DFT results

Ba2BiTaO6 (R-3); PBEsol; unit-cell edge length a 6.072 Å; c-axis length 14.59 Å; mass per unit volume 8.133 g cm⁻³; average nearest-neighbor distance 2.164 Å; shortest center-to-vertex distance in the Bi coordination polyhedron 2.337 Å; longest Bi–X distance (X = first-shell neighbor) 2.337 Å
WSnSeTe$_{3}$ (P3m1), at 3 GPa; rev-vdW-DF2; unit-cell edge length a 3.547 Å; c-axis length 13.97 Å; mass per unit volume 8.337 g cm⁻³; average nearest-neighbor distance 2.798 Å; shortest center-to-vertex distance in the Sn coordination polyhedron 2.682 Å; longest Sn–X distance (X = first-shell neighbor) 2.682 Å
YNi2B2C (I4/mmm), -2% biaxial strain in the (001) plane; PBE; unit-cell edge length a 3.473 Å; c-axis length 10.61 Å; mass per unit volume 6.224 g cm⁻³; average nearest-neighbor distance 1.853 Å; shortest center-to-vertex distance in the Y coordination polyhedron 2.456 Å; longest Y–X distance (X = first-shell neighbor) 2.456 Å; vs measured: unstrained YNi2B2C (I4/mmm): a = 3.533 Å (diffraction)
ZrHf$_{3}$O$_{8}$ (Amm2); PBE; unit-cell edge length a 3.607 Å; b lattice parameter 7.213 Å; c-axis length 10.47 Å; mass per unit volume 9.197 g cm⁻³; average nearest-neighbor distance 2.078 Å
NiPd$_{2}$CoFe$_{2}$ (Amm2), uniaxial strain ε = -1.5% along [010]; PBE; unit-cell edge length a 3.769 Å; b lattice parameter 3.642 Å; c-axis length 11.21 Å; mass per unit volume 9.546 g cm⁻³; average nearest-neighbor distance 2.569 Å; shortest center-to-vertex distance in the Fe coordination polyhedron 2.542 Å
SnCdSb$_{2}$ (R3m), uniaxial strain ε = +0.75% along [1$\bar{1}$00]; PBEsol; unit-cell edge length a 4.644 Å; c-axis length 22.23 Å; mass per unit volume 5.728 g cm⁻³; average nearest-neighbor distance 2.783 Å; shortest center-to-vertex distance in the Sb coordination polyhedron 2.733 Å; longest Sb–X distance (X = first-shell neighbor) 2.924 Å
ferroelectric orthorhombic zirconium oxide, uniaxial strain ε = -1.2% along [100]; r²SCAN; unit-cell edge length a 5.224 Å; b lattice parameter 5.095 Å; c-axis length 5.111 Å; mass per unit volume 6.015 g cm⁻³; average nearest-neighbor distance 2.073 Å; shortest center-to-vertex distance in the Zr coordination polyhedron 2.043 Å; vs measured: ZrO2 (Pca21): a = 5.26, b = 5.068, c = 5.077 Å (diffraction, on the paper's own axes); unstrained ZrO2 (baddeleyite, P21/c): density 5.85 g/cm³
GaAgCs$_{2}$Cl$_{6}$ (P4/mmm), at 1 GPa; PBEsol; unit-cell edge length a 5.015 Å; c-axis length 10.22 Å; mass per unit volume 4.240 g cm⁻³; average nearest-neighbor distance 2.640 Å; shortest center-to-vertex distance in the Ag coordination polyhedron 2.508 Å; longest Ag–X distance (X = first-shell neighbor) 2.508 Å
Al$_{2}$GaInN$_{4}$ (P3m1); PBE; unit-cell edge length a 3.255 Å; c-axis length 10.64 Å; mass per unit volume 5.010 g cm⁻³; average nearest-neighbor distance 1.947 Å
wurtzite lithium iodide; PBE; unit-cell edge length a 4.566 Å; c-axis length 7.400 Å; mass per unit volume 3.327 g cm⁻³; average nearest-neighbor distance 2.788 Å; vs measured: LiI (Fm-3m): density 4.06 g/cm³ (activated scintillator); LiI (P63mc): a = 4.514, c = 7.311 Å (film, X-ray diffraction)
Ga4 S2 Se1 Te1 (P3m1, #156); PBE+D3(BJ); unit-cell edge length a 3.775 Å; c-axis length 15.83 Å; mass per unit volume 4.672 g cm⁻³; average nearest-neighbor distance 2.450 Å; shortest center-to-vertex distance in the Se coordination polyhedron 2.483 Å; longest Se–X distance (X = first-shell neighbor) 2.483 Å
Ni4SmB4 (P42/n, #86); PBE; unit-cell edge length a 7.161 Å; c-axis length 3.753 Å
Ag$_{3}$AsSe$_{3}$ (R3c); PBEsol; unit-cell edge length a 11.34 Å; c-axis length 8.376 Å; mass per unit volume 6.790 g cm⁻³; average nearest-neighbor distance 2.493 Å; shortest center-to-vertex distance in the As coordination polyhedron 2.453 Å; longest As–X distance (X = first-shell neighbor) 2.453 Å; vs measured: a = 11.299, c = 8.759 Å (diffraction)
Zr$_{2}$BiLiSe$_{6}$ (Pmm2); PBEsol; unit-cell edge length a 5.146 Å; b lattice parameter 10.35 Å; c-axis length 5.333 Å; mass per unit volume 5.101 g cm⁻³; average nearest-neighbor distance 2.583 Å; shortest center-to-vertex distance in the Bi coordination polyhedron 2.786 Å
Ni$_{3}$CoGe$_{2}$Si$_{2}$ (Pm), (001)-plane biaxial strain: -0.75%; PBE; unit-cell edge length a 5.271 Å; b lattice parameter 3.290 Å; c-axis length 5.880 Å; mass per unit volume 7.108 g cm⁻³; average nearest-neighbor distance 2.308 Å; shortest center-to-vertex distance in the Ge coordination polyhedron 2.322 Å
TiIr3O8 (P2/m), +1% uniaxial strain along [001]; LDA; unit-cell edge length a 4.439 Å; b lattice parameter 3.106 Å; c-axis length 9.062 Å; mass per unit volume 10.00 g cm⁻³; average nearest-neighbor distance 1.950 Å; shortest center-to-vertex distance in the Ti coordination polyhedron 1.952 Å
InGaPSb (P3m1); PBE; unit-cell edge length a 4.290 Å; c-axis length 7.065 Å; mass per unit volume 4.975 g cm⁻³; average nearest-neighbor distance 2.518 Å; shortest center-to-vertex distance in the Sb coordination polyhedron 2.657 Å; longest Sb–X distance (X = first-shell neighbor) 2.868 Å
LuLaO$_{2}$S (P3m1), (0001)-plane biaxial strain: +0.75%; PBE; unit-cell edge length a 3.994 Å; mass per unit volume 5.692 g cm⁻³; average nearest-neighbor distance 2.244 Å; longest O–X distance (X = first-shell neighbor) 2.370 Å; ε$_{⊥}$ (normal to the (0001) plane) -0.955 %
Zr2Co2PSb (R3m), at 3 GPa; PBE; unit-cell edge length a 4.143 Å; c-axis length 20.43 Å; mass per unit volume 7.433 g cm⁻³; average nearest-neighbor distance 2.450 Å; shortest center-to-vertex distance in the Sb coordination polyhedron 2.576 Å; longest Sb–X distance (X = first-shell neighbor) 2.611 Å
Hg$_{6}$Si$_{2}$O$_{7}$ (C2/m), (010)-plane biaxial strain: -2%; PBEsol; unit-cell edge length a 11.60 Å; b lattice parameter 7.906 Å; c-axis length 5.906 Å; mass per unit volume 9.016 g cm⁻³; average nearest-neighbor distance 1.827 Å; shortest center-to-vertex distance in the Hg coordination polyhedron 2.110 Å; vs measured: Hg6Si2O7 (C2/m): a = 11.755, b = 7.678, c = 5.991 Å (single crystal, single-crystal X-ray diffraction, on the paper's own axes); unstrained Hg6Si2O7 (edgarbaileyite, C2/m): density 9.11 g/cm³ (calculated from cell data, X-ray cell)
MoW$_{3}$O$_{12}$ (Cm), at 7.5 GPa; r²SCAN (remark: doubtful: the cells may differ in a second way, such as a distortion that only some of them made, so their differences needn't come from the stated change); unit-cell edge length a 10.64 Å; b lattice parameter 10.65 Å; c-axis length 3.808 Å; average nearest-neighbor distance 1.784 Å; shortest center-to-vertex distance in the O coordination polyhedron 1.730 Å; longest O–X distance (X = first-shell neighbor) 1.977 Å
Si$_{7}$C$_{6}$Ge (Imm2), uniaxial strain ε = +1.6% along [001]; PBE; unit-cell edge length a 3.092 Å; b lattice parameter 22.95 Å; c-axis length 4.596 Å; mass per unit volume 3.476 g cm⁻³; average nearest-neighbor distance 1.938 Å; shortest center-to-vertex distance in the C coordination polyhedron 1.884 Å
AgKBrI (R3m), at 1.5 GPa; PBE; unit-cell edge length a 4.498 Å; c-axis length 21.59 Å; mass per unit volume 4.660 g cm⁻³; average nearest-neighbor distance 3.048 Å; shortest center-to-vertex distance in the I coordination polyhedron 2.981 Å; longest I–X distance (X = first-shell neighbor) 2.981 Å
Cd$_{3}$AgAu$_{3}$Co (P4mm), uniaxial strain ε = -1.6% along [001]; PBE; unit-cell edge length a 4.298 Å; c-axis length 7.856 Å; mass per unit volume 12.53 g cm⁻³; average nearest-neighbor distance 2.868 Å; shortest center-to-vertex distance in the Co coordination polyhedron 2.794 Å; longest Co–X distance (X = first-shell neighbor) 3.039 Å
SnZrSe$_{4}$, nanosheet; LDA; unit-cell edge length a 3.681 Å; b lattice parameter 6.649 Å; average nearest-neighbor distance 2.668 Å; thickness t measured between outermost atomic centres 3.183 Å; shortest center-to-vertex distance in the Sn coordination polyhedron 2.679 Å; longest Sn–X distance (X = first-shell neighbor) 2.760 Å
MnCs$_{3}$F$_{6}$ (P$\bar{1}$); PBE+U; unit-cell edge length a 6.586 Å; b lattice parameter 6.623 Å; c-axis length 6.841 Å
LuPt2Si2 (I4/mmm); PBEsol; unit-cell edge length a 4.102 Å; c-axis length 9.788 Å; mass per unit volume 12.53 g cm⁻³; average nearest-neighbor distance 2.507 Å; vs measured: a = 4.095, c = 9.939 Å (diffraction)
Er2Mn6P3 (I41/amd); PBE; unit-cell edge length a 3.853 Å; c-axis length 42.80 Å
CuMgPBr (P4/mmm); PBE; unit-cell edge length a 3.816 Å; c-axis length 5.189 Å; mass per unit volume 4.367 g cm⁻³; average nearest-neighbor distance 2.594 Å
CuGd$_{4}$LiO$_{7}$ (C2/m); PBE+U; unit-cell edge length a 12.34 Å; b lattice parameter 3.783 Å; c-axis length 8.168 Å; β (conventional cell) 108.7 °
ZnCdMg$_{2}$O$_{4}$ (P4/mmm), uniaxial strain ε = -1% along [110]; PBE; unit-cell edge length a 4.436 Å; c-axis length 4.473 Å; mass per unit volume 5.478 g cm⁻³; average nearest-neighbor distance 2.218 Å; shortest center-to-vertex distance in the Zn coordination polyhedron 2.218 Å; longest Zn–X distance (X = first-shell neighbor) 2.237 Å
PdTh (Pnma); r²SCAN; unit-cell edge length a 7.306 Å; b lattice parameter 4.573 Å; c-axis length 5.846 Å; mass per unit volume 11.51 g cm⁻³; average nearest-neighbor distance 2.990 Å; shortest center-to-vertex distance in the Th coordination polyhedron 3.026 Å; vs measured: a = 7.249, b = 4.571, c = 5.856 Å (diffraction, on the paper's own axes)